First-principles data

crystal  symmetry  experimental value  method  result
spinel Li2NiMn3O8  -  ordered moment = 1.6 μB (cation-ordered cubic spinel, for Ni, 5 K, neutron powder diffraction), ordered moment = 2.8 μB (for Mn, at 5 K, by neutron diffraction, on a powder)  r2SCAN+U  local magnetic moment on Ni -1.65 μ_B; local magnetic moment on Mn 2.63 μ_B
orthorhombic Mn3Zn10  Fmm2  -  DFT (r2SCAN)  ΔE_f -0.05 eV atom⁻¹